Calculated properties

| Formula | Symmetry | measured | Theory | Result |
|---|---|---|---|---|
| tetragonal LaIrP | I41md | - | r²SCAN | enthalpy of formation -1.32 eV atom⁻¹ |
| CsAgCl3 | I4/mmm | - | GGA-PBE | enthalpy of formation -1.14 eV atom⁻¹ |
| orthorhombic Cs2CoI4 | Pnma | - | r2SCAN+rVV10 | total magnetic moment per atom 0.00 μB per atom |
| hexagonal BaAuSb | P63/mmc | volume 30.23 Å³/atom (diffraction) | r²SCAN | mean atomic volume 31.3 A^3/atom |